DFT results

Formula & Space group & System & experiment & Functional & Volume [Å³/atom] \\
\hline
Ag6Si & R-3m & - & - & LDA & 15.8 \\
ThRhAs & F-43m & - & - & TM & 22.3 \\
HfMn2Ni9 & P4/mmm & -1.5% uniaxial strain parallel to [100] & - & r2SCAN & 11.6 \\
nickel titanium trioxide & R-3 & - & - & r2SCAN & 10.1 \\
TaW4Cr4 & I4/mmm & - & - & SevenNet-0 (machine-learned potential) & 14.3 \\
Al8N2P4SbAs & Fmm2 & +3% uniaxial strain parallel to [001] & - & PET-OMat-S (machine-learned potential) & 19.0 \\
Ta2Co2AlAs & Fdd2 & - & - & MACE-MPA-0 (machine-learned potential) & 15.7 \\
V2SSe3 & Pmn2_1 & (001) biaxial strain, ε = +3% & - & r²SCAN+rVV10 & 20.6 \\
MoPt2 & Immm & - & volume 14.77 Å³/atom (diffraction) & MS-PBEl & 14.9 \\
NbPtSe2Te2 & P-3m1 & - & - & rVV10 & 25.1 \\
K3ScCo2O6 & Pnnm & - & - & PBE+U & 17.4 \\
Ba2LaAcO4I2 & Amm2 & - & - & HSE06 & 26.9 \\
WMo2S4Se2 & P3m1 & - & - & r²SCAN+D3(BJ) & 19.3 \\
TaWSe5 & C2/c & - & - & PET-OMAD-S (machine-learned potential) & 24.6 \\
BaCu3O4 & Cmmm & -0.75% uniaxial strain along [100] & unstrained BaCu3O4 (Cmmm): volume 14.97 Å³/atom (diffraction) & PET-OMat-S (machine-learned potential) & 15.5 \\
Mn2Ir2Co2GaSi & P-4m2 & - & - & PBEsol & 12.3 \\